Calculated properties

monoclinic Nb$_4$CoPt$_3$Si$_4$ [No. 6] by r2SCAN => mean distance from the Si site to its 9 nearest neighbours 2.575 Å
D03-ordered triiron aluminide, uniaxial [111] strain of -3.6% by HISS (remark: doubtful: the cells may be in different spin or electronic states, so their differences needn't come from the stated change) => density of states within about 0.2 eV of the Fermi level 0.294 states/eV per atom, spin polarisation near the Fermi level -23.41 %, largest spin moment on one atom 3.047 μB, energy relative to the unstrained cell -65.48 meV/atom, uniaxial stress, positive in tension -6.471 GPa; vs lab value: unstrained Fe3Al (Fm-3m): ordered moment = 2.14 μB (for Fe, Fe I site)
InGa4AlN6 [P3], -1.5% uniaxial strain along [0001] by r2SCAN => onset of strong absorption (10 per μm) 3.817 eV, reflectance at 589 nm 17.93 %, refractive index at 589 nm 2.469, extinction coefficient at 589 nm 0.003, refractive index at 193 nm 2.737, extinction coefficient at 193 nm 1.072
KBrCl6 [C2/m], +1.5% shear strain between [100] and [010] by HSE06 (remark: doubtful: the step to a band edge, which was taken from another method's bands, may not hold here) => theoretical band gap 3.13 eV
hexagonal Co$_6$BSn$_2$ [No. 189] by vdW-DF-cx => magnetic moment 0.62 μB per atom
Re3Pt12Cu [P4/mmm] by LDA (VWN) => theoretical band gap 0.00 eV
orthorhombic Ga$_6$AsSb$_5$ [No. 25] by r2SCAN => volume 27.8 Å³ per atom
monoclinic PdAgBr$_6$ [No. 12] by mBEEF (remark: doubtful: it includes the strain energy of another functional's geometry) => formation energy -0.33 eV per atom
monoclinic Ti$_2$HfTaC$_2$N$_2$ [No. 12] by HSE06 => volume 10.5 Å³ per atom
tetragonal Mg$_4$Au$_3$Sb [No. 139] by LDA => formation energy -0.48 eV per atom
rhombohedral Co$_4$Sb$_4$SeS$_3$ [No. 146] by r2SCAN (remark: doubtful) => hole mass (harmonic mean over directions) 0.469 m_e
hexagonal molybdenum(IV) selenide [No. 187], 1 GPa by rev-vdW-DF2 => hole mass (harmonic mean over directions) 1.067 m_e; vs lab value: MoSe2 (P63/mmc): hole mass = 0.6 m_e (monolayer, 80 K, micro-ARPES)
tetragonal Na$_2$SiMoN$_4$ [No. 82], (001) in-plane biaxial strain of +4.5% by HSE06 => lattice constant a 5.401 Å, lattice constant c 7.717 Å, density 3.335 g/cm³, mean distance to the nearest neighbour 1.972 Å, shortest distance from Mo to its first shell of neighbours 1.841 Å, longest distance from Mo to its first shell of neighbours 1.841 Å
monoclinic Ba$_5$YC$_6$ [No. 12], uniaxial [010] strain of +0.75% by r2SCAN => density of states within about 0.4 eV of the Fermi level 1.057 states/eV per atom
CuMoO4-III [P-1], +1% biaxial strain in the (001) plane by MACE-MPA-0 (machine-learned potential) => energy relative to the unstrained cell 1.013 meV/atom, mean in-plane stress, positive in tension 1.356 GPa
trigonal SrCa$_3$Cu$_4$ [No. 156] by r2SCAN => lattice constant a 4.188 Å, lattice constant c 14.53 Å, density 3.477 g/cm³, mean distance to the nearest neighbour 2.743 Å, shortest distance from Sr to its first shell of neighbours 3.183 Å, longest distance from Sr to its first shell of neighbours 3.187 Å
tetragonal Pt$_4$Ni$_3$PdAu$_4$Al$_4$ [No. 107] by PET-OMat-S (machine-learned potential) => volume 14.7 Å³ per atom
V2MoFe [Fm-3m] by RPA@r2SCAN => formation energy -0.12 eV per atom
rhombohedral AgCu$_3$Al$_3$ [No. 160] by vdW-DF2 => volume 15.7 Å³ per atom
orthorhombic MoCr$_2$InB$_4$ [No. 47] by PBEsol => lowest optical phonon at the zone centre (negative if imaginary) 83.25 cm⁻¹
tetragonal KNaCdSnS$_4$ [No. 82] by LAK => electron effective mass 0.32 electron masses
hexagonal Ba$_2$TlPCl$_2$ [No. 187], (0001) in-plane biaxial strain of +4.5% by MS2 => energy relative to the unstrained cell 23.52 meV/atom, mean in-plane stress, positive in tension 2.428 GPa
Fe3Pd2Ni [C2/m], at 9 GPa by MACE-MPA-0 (machine-learned potential) => volume 12.6 Å³ per atom
monoclinic CuAgIn$_2$S$_3$Te [No. 8] by MS2 (remark: doubtful: it includes the strain energy of another functional's geometry) => formation energy -0.36 eV per atom
Y2NiSnO6 [P4/mmm] by PBEsol => volume 11.9 Å³ per atom
monoclinic VReTe$_4$ [No. 8], 4 GPa by r2SCAN+D3(BJ) => volume 22.9 Å³ per atom
orthorhombic C$_2$H$_6$Br$_5$SeTa [No. 36], (100) in-plane biaxial strain of +1.6% by mBEEF (remark: doubtful) => electron effective mass 4.47 electron masses
monoclinic K$_3$AsP$_2$ [No. 15] by optPBE-vdW (remark: doubtful) => hole mass (harmonic mean over directions) 2.644 m_e
Se [Pm-3m] by PBEsol => density 6.065 g/cm³, mean distance to the nearest neighbour 2.786 Å, lattice constant a 2.786 Å, mean distance from the Se site to its 6 nearest neighbours 2.786 Å; vs lab value: Se (phase not stated): density = 4.79 g/cm³ (at STP)
monoclinic PdGeS$_3$ [No. 12] by LDA => theoretical band gap 0.99 eV
Sn3S2Te4 [P3m1], +1.5% uniaxial strain along [11-20] by rev-vdW-DF2 => volume 28.6 Å³ per atom
tetragonal In$_4$PSb$_3$ [No. 121], in the unit cell of In$_4$AsSb$_3$ by PET-OMAD-S (machine-learned potential) => bulk modulus 40 GPa